[r2SCAN meta-GGA] La2Pd5Au12 (space group R-3m, #166): average volume per atom = 19.0 Å^3/atom
[r2SCAN meta-GGA] Y3Au7Sn3 (space group P63/m): average volume per atom = 21.3 Å^3/atom; vs experimental value: volume 20.77 Å³/atom (293 K, diffraction)
[r²SCAN+U] Ca2Mn(BO3)2 (space group P-1, #2): average volume per atom = 10.8 Å^3/atom
[r2SCAN meta-GGA] CaPd4P3 (space group P4/mmm, #123): average volume per atom = 16.1 Å^3/atom
[r2SCAN meta-GGA] Na2SnGe2O6(OH)2 (space group P-1, #2): average volume per atom = 11.7 Å^3/atom; vs experimental value: volume 11.45 Å³/atom (diffraction)
[r²SCAN+rVV10] K3Te2S (space group P-62m, #189): average volume per atom = 37.6 Å^3/atom
[r2SCAN meta-GGA] TiTaCo2 (space group P4/mmm, #123): average volume per atom = 13.9 Å^3/atom
[r²SCAN+rVV10] Cs4NaCe3Te8 (space group R-3m, #166): average volume per atom = 40.9 Å^3/atom